Computed values

1. TiSi2-type TiGe2, -3% uniaxial strain along [010]: r2SCAN lattice constant a 5.046 Å, lattice constant b 8.364 Å, lattice constant c 8.779 Å, density 6.925 g/cm³, mean distance to the nearest neighbour 2.623 Å, shortest distance from Ge to its first shell of neighbours 2.623 Å; vs measured: TiGe2 (Fddd): a = 8.611, b = 5.031, c = 8.789 Å (powder XRD, on the paper's own axes); unstrained TiGe2 (TiSi2 type, Fddd): density = 6.69 g/cm³ (X-ray)
2. Nb2Co3Al [P4/mmm, #123]: r2SCAN lattice constant a 2.776 Å, lattice constant c 10.10 Å, density 8.309 g/cm³, mean distance to the nearest neighbour 2.552 Å, shortest distance from Al to its first shell of neighbours 2.443 Å, longest distance from Al to its first shell of neighbours 2.443 Å
3. Sn9Ge3Si8 [C2]: r2SCAN lattice constant a 5.981 Å, lattice constant b 29.96 Å, lattice constant c 5.981 Å, density 4.683 g/cm³, mean distance to the nearest neighbour 2.548 Å, β of the conventional cell 90.22 °
4. SrAg2Te2 [P-3m1, #164]: HSE06 lattice constant a 4.712 Å, lattice constant c 7.698 Å, density 6.265 g/cm³, mean distance to the nearest neighbour 2.978 Å, shortest distance from Ag to another atom 2.891 Å
5. MgTaAu6 [P4/mmm, #123]: r2SCAN lattice constant a 4.093 Å, lattice constant c 8.386 Å, density 16.39 g/cm³, mean distance to the nearest neighbour 2.894 Å, shortest distance from Au to its first shell of neighbours 2.894 Å, longest distance from Au to its first shell of neighbours 2.959 Å
6. Ba3Y4O9 [R3]: PBEsol lattice constant a 6.046 Å, lattice constant c 25.28 Å, density 5.674 g/cm³, mean distance to the nearest neighbour 2.293 Å, shortest distance from Y to its first shell of neighbours 2.194 Å, longest distance from Y to its first shell of neighbours 2.423 Å; vs measured: a = 6.11, c = 25.187 Å (293 K, X-ray and neutron powder diffraction)
7. Co3Cu3Al2 [Amm2, #38], +0.75% biaxial strain in the (001) plane: PBEsol lattice constant a 4.125 Å, lattice constant b 5.075 Å, lattice constant c 8.722 Å, density 7.665 g/cm³, mean distance to the nearest neighbour 2.491 Å, shortest distance from Al to its first shell of neighbours 2.496 Å
8. NiAgPd2In2 [P3m1], +1% biaxial strain in the (11-20) plane: r2SCAN lattice constant a 4.515 Å, lattice constant c 5.623 Å, density 10.29 g/cm³, mean distance to the nearest neighbour 2.693 Å, shortest distance from Ag to its first shell of neighbours 2.756 Å, longest distance from Ag to its first shell of neighbours 3.190 Å